Computed values

At the PW91 level, the (001) surface of SiS2 (Pa-3) (8.5 Å film) (remark: doubtful: the cells may differ in a second way, such as a distortion that only some of them made, so their differences needn't come from the stated change) shows an EA of 3.80 eV.
At the PBEsol+D3(BJ) level, a (100) slab of In5P3Sb2 (Imm2, No. 44) (4.3 Å film) shows an EA of 3.49 eV.
According to PBE, a 2D sheet of Sn2ZnO3 has an EA of 2.87 eV.
At the PBEsol level, a (110) slab of zinc-blende ZnTe (10.7 Å film) shows an EA of 3.43 eV. Experiment gives ZnTe (F-43m) an electron affinity of 3.53 eV.